| Formula | Space group | experiment | Theory | Longitudinal sound velocity [km s⁻¹] | Transverse sound velocity [km s⁻¹] | Debye temperature (ΘD) [K] |
|---|---|---|---|---|---|---|
| cubic CdO | Fm-3m | Debye temperature 255 K (NaCl type, 298 K, diffraction, X-ray Debye-Waller factors) | LAK | 5.32 | 2.68 | 375 |
| body-centered tetragonal In | - | longitudinal speed of sound 2.56 km/s (polycrystal, 293 K), transverse speed of sound 0.74 km/s (293 K), Debye temperature 112 K (calorimetric, limit T to 0 K) | optB88-vdW | 2.45 | 0.811 | 89.3 |
| chalcopyrite FeCuS2 | - | longitudinal speed of sound 4.72 km/s (tetragonal chalcopyrite, ceramic, 300 K, ultrasonic 5 MHz transducer), transverse speed of sound 2.536 km/s (tetragonal chalcopyrite, ceramic, 300 K, ultrasonic 5 MHz transducer), Debye temperature 294 K (chalcopyrite) | optB88-vdW | 5.00 | 2.29 | 292 |
| matlockite-type BaClF | P4/nmm | - | r2SCAN+D4 | 4.09 | 2.16 | 252 |
| A15 AuNb3 | - | Debye temperature 280 K (A15, calorimetric) | PBE+D3 | 5.07 | 2.48 | 312 |
| tetragonal WCaO4 | - | longitudinal speed of sound 4.553 km/s (tetragonal, 295 K, Hill average of measured adiabatic single-crystal elastic constants), transverse speed of sound 2.465 km/s (tetragonal, 295 K, Hill average of single-crystal elastic constants), Debye temperature 349.5 K (tetragonal, 293 K, from elastic constants, Hill average of single-crystal elastic constants) | PBE+D3 | 4.54 | 2.40 | 337 |
| hcp Sc | P63/mmc | longitudinal speed of sound 5.57 km/s (polycrystal, transducer transit time), transverse speed of sound 3.07 km/s (polycrystal, transducer transit time), Debye temperature 360 K (low-temperature value) | DFT (LDA) | 5.79 | 3.33 | 390 |
| Ga5Gd3O12 garnet | - | longitudinal speed of sound 6.4 km/s (garnet, single crystal, 293 K, Hill average of single-crystal constants, adiabatic, ultrasonic pulse), transverse speed of sound 3.529 km/s (garnet, single crystal, 298 K, Hill average of single-crystal constants, adiabatic, ultrasonic pulse), Debye temperature 520 K | BEEF-vdW | 6.04 | 3.36 | 481 |